Computed values

[DFT-PBEsol] Ba4Pt2AuZn (space group P-6m2), +2.4% biaxial strain in the (11-20) plane: volume = 38 Å³ per atom
[DFT-PBEsol] BaAu2HfTe4 (space group I222): volume = 33 Å³ per atom
[PET-MAD-S 1.6 (machine-learned potential)] Cu2ZnSiSSe3 (space group P1): volume = 20 Å³ per atom
[vdW-DF2] BSeS (space group P-1): volume = 25 Å³ per atom
[PET-OMat-S (machine-learned potential)] Y2CoNi4Si3 (space group P-4m2): volume = 15 Å³ per atom
[DFT-PBEsol] Sr2ZrHfO6 (space group Fm-3m): volume = 14 Å³ per atom
[DFT (LDA)] BeCdHgTe3 (space group P3m1): volume = 29 Å³ per atom
[DFT-HSE06] La2Ag3Pd (space group Pmm2): volume = 25 Å³ per atom
[DFT-r2SCAN] AgGaSe2 (space group P42/m): volume = 31 Å³ per atom; vs expt.: AgGaSe2 (I-42d): volume = 24.26 Å³/atom (diffraction)
[DFT-r2SCAN] Ta3W2Al6 (space group Cmmm): volume = 16 Å³ per atom
[DFT-r2SCAN] La3Cu3Sb4 (space group I-43d): volume = 24 Å³ per atom
[r²SCAN+D4+SOC] Fr2ZnCdAs2 (space group P-6m2), +1.5% biaxial strain in the (0001) plane: volume = 34 Å³ per atom
[AM05] ε1-Cu3Ge (space group Pmmn): volume = 12 Å³ per atom
[PET-MAD-S 1.6 (machine-learned potential)] Ti6MnCo (space group Cmmm): volume = 15 Å³ per atom
[r²SCAN+rVV10] LaRhPtSi2 (space group P4/nmm): volume = 18 Å³ per atom
[BEEF-vdW] TaMnPt2 (space group I4/mmm): volume = 15 Å³ per atom
[MACE-MPA-0 (machine-learned potential)] Ag5Al6 (space group Immm) (remark: doubtful: it relaxed to a cell whose proportions differ from the given one's by over 8%): volume = 17 Å³ per atom
[DFT-r2SCAN] TiAlO3 (space group R3m): volume = 10 Å³ per atom
[HISS+SOC] Ta3MoN2 (space group P3m1): volume = 13 Å³ per atom
[DFT-r2SCAN] Mg4YSe5 (space group I4/mmm): volume = 22 Å³ per atom
[BEEF-vdW] Mg4Zn2Se5Te (space group P3m1): volume = 27 Å³ per atom
[HISS+SOC] Ni3PdInBi (space group P-6m2): volume = 15 Å³ per atom
[DFT-PBEsol] MgCd3ZnS3Se2 (space group Cm), Cm order with 37% unlike pairs (remark: doubtful: it relaxed to a cell whose proportions differ from the given one's by over 8%): volume = 24 Å³ per atom
[MACE-MPA-0 (machine-learned potential)] AgGaTe2 (space group I-42d): volume = 32 Å³ per atom; vs expt.: volume = 29.51 Å³/atom (diffraction)